According to r2SCAN meta-GGA, CuCdGaS3 (Cm, no. 8) (+3% isotropic strain within the (001) plane) has a length of lattice vector a of 13.25 Å, a lattice parameter b of 3.964 Å, a unit cell dimension c of 5.368 Å, a crystallographic density D_x of 4.465 g/cm3, a mean nearest-neighbor separation of 2.333 Å and a shortest center-to-vertex distance in the Ga coordination polyhedron of 2.253 Å.
According to PBE0, BaLaAgS3 (Cmcm, no. 63) has a volume per atom of 26.3 Å^3/atom.
According to r2SCAN meta-GGA, Be2STe (I-42d, no. 122) (+3.6% isotropic strain within the (001) plane) has a lowest q = 0 optical phonon frequency ν_opt (minus sign if imaginary) of 126.2 cm⁻¹, a relative permittivity ε_r (electronic contribution, averaged over directions) of 6.112, a n_avg (long-wavelength limit, mean over directions) of 2.472 and an extraordinary minus ordinary refractive index of -0.046.
At the HSE06 hybrid DFT level, wakefieldite (YVO4) (pressure: 3 GPa) shows a computed smallest direct gap of 4.475 eV. As measured, YVO4 (I41/amd) at ambient pressure has an optical gap of 4.0 eV (approximate absorption edge).
According to DD-RSH-CAM, Sr3Ga3Ge2SbO14 (P321, no. 150) (+3% isotropic strain within the (0001) plane) has a computed smallest direct gap of 7.047 eV.
According to DFT (PBEsol), SrPd2P4 (I4/mmm, no. 139) has a computed band gap of 0.00 eV.
At the r2SCAN meta-GGA level, TaB2 (Pmmn, no. 59) shows a volume per atom of 10.5 Å^3/atom. Measurements on TaB2 (P6/mmm) find a volume of 8.93 Å³/atom (diffraction).
At the PET-OMAD-S (machine-learned potential) level, Cd3In2GaP3Se3 (Cm, no. 8) shows a volume per atom of 25.6 Å^3/atom.
According to PET-OMat-S (machine-learned potential), Na4Li2PSb (Amm2) has an E_f of -0.42 eV per atom.
According to MACE-MPA-0 (machine-learned potential), ScAsO4 (I41/a, no. 88) has a polycrystalline shear modulus in the Voigt-Reuss-Hill approximation of 57.72 GPa, an E_Hill of 154.0 GPa, an elastic constant C11 of 304.0 GPa, an elastic constant C12 of 128.3 GPa, an elastic constant C13 of 100.2 GPa and an elastic constant C33 of 181.4 GPa.
According to r2SCAN meta-GGA, Rh5Ag (P4/mmm, no. 123) (pressure: 4 GPa) (remark: without LO-TO splitting) has a highest Γ-point phonon frequency of 241 cm⁻¹.
According to HSE06 hybrid DFT, Mg2ZnO3 (P3m1, no. 156) has a computed band gap of 3.62 eV.
At the rVV10 level, TiSnPtSe6 (P3m1) shows a computed band gap of 0.00 eV.
According to r²SCAN+rVV10, Y3Pt2CuAl3 (P-62m, no. 189) has a volume per atom of 19.2 Å^3/atom.
According to HSEsol, LaCu2Sn3 (P6/mmm, no. 191) (using the LaCu2Ga3 cell parameters) has a lowest q = 0 optical phonon frequency ν_opt (minus sign if imaginary) of -80.10 cm⁻¹.
According to DFT (PBEsol), ZrMoN2 (P-6, no. 174) (remark: doubtful) has a basal-plane resistivity due to electron-phonon scattering at room temperature of 34.16 uOhm cm, a phonon resistivity ρ_ph parallel to c at room temperature of 62.57 uOhm cm, an electron-phonon coupling constant λ of 0.157 and an electron MFP at room temperature of 11.50 nm.
At the PET-OMat-S (machine-learned potential) level, Ti4Pt (R-3m, no. 166) shows a polycrystalline shear modulus in the Voigt-Reuss-Hill approximation of 49.73 GPa, an E_Hill of 132.1 GPa, an elastic constant C11 of 191.8 GPa, an elastic constant C12 of 108.8 GPa, an elastic constant C13 of 78.59 GPa and an elastic constant C33 of 238.8 GPa.
At the BEEF-vdW level, TiNb2Ni3 (P4/mmm, no. 123) shows a volume per atom of 14.1 Å^3/atom.
According to HISS+SOC, AgMgInSe3 (Cm) has a computed band gap of 1.59 eV.
According to HSE06 hybrid DFT, ZnCd4S2Te3 (R3m, no. 160) has a computed smallest direct gap of 0.939 eV.
At the DFT-LDA level, BC8 Si (-0.5% isotropic strain within the (111) plane) shows a volume per atom of 17.6 Å^3/atom. In the lab, unstrained Si (Ia-3) shows a volume of 18.26 Å³/atom (diffraction).
At the r2SCAN meta-GGA level, CoAs2 (P21/c) shows a lowest q = 0 optical phonon frequency ν_opt (minus sign if imaginary) of 106.2 cm⁻¹, an isotropic average of the lattice thermal conductivity tensor at room temperature of 27.58 W/m-K and an orientation-averaged phonon thermal conductivity at room temperature for isotopically pure material of 27.58 W/m-K. Measurements on CoAs2 (P21/c) find a thermal conductivity of 11.7 W/(m K) (polycrystal, 300 K, total thermal conductivity).
At the r²SCAN+D3(BJ)-ATM level, GaVO4 (Cmcm) shows a volume per atom of 11.4 Å^3/atom.
At the PBEsol+DMFT level, TiCo2Ni (Cmmm) shows a largest paramagnetic-state d-shell local moment at long times of 0.441 μB, a maximum instantaneous local moment of a d shell of 1.615 μB and a ratio of the quasiparticle effective mass to the band mass of 1.744.
At the DFT (PBEsol) level, h-MgO (P63/mmc) (+1.5% biaxial strain in the (11-20) plane) shows a volume per atom of 11.3 Å^3/atom. Measurements on unstrained MgO (Fm-3m) find a volume of 9.33 Å³/atom (298 K, diffraction).
According to HSEsol, LuCr2Si2 (I4/mmm) has a DOS near E_F (about ±0.2 eV) of 0.267 states/eV per atom and a largest local magnetic moment (spin contribution) of 3.352 μB.
At the PET-OMAD-S (machine-learned potential) level, Ga2SiTe (I-42d) shows a polycrystalline shear modulus in the Voigt-Reuss-Hill approximation of 26.66 GPa, an E_Hill of 68.21 GPa, an elastic constant C11 of 75.48 GPa, an elastic constant C12 of 38.99 GPa, an elastic constant C13 of 39.37 GPa and an elastic constant C33 of 77.14 GPa.
At the r²SCAN+SOC level, Ca3Cu2 (P-3m1) shows a DOS near E_F (about ±0.2 eV) of 0.892 states/eV per atom.
At the PET-OMat-S (machine-learned potential) level, TaTiMoRh (P4mm) shows a volume per atom of 16.0 Å^3/atom.
According to DFT (PBEsol), AgSn (P4/nmm) has a ρ_0λ along c of 12.15 10⁻¹⁶ Ω m².
At the DFT (PBEsol) level, La2LuAlO6 (P21/c) shows a computed smallest direct gap of 4.251 eV.
According to MACE-MPA-0 (machine-learned potential), In4Al3As2Sb5 (R3m, no. 160) (+1% [0001] uniaxial strain) has an E_strained − E_unstrained of 0.704 meV per atom and an axial stress under uniaxial loading (tensile positive) of 0.715 GPa.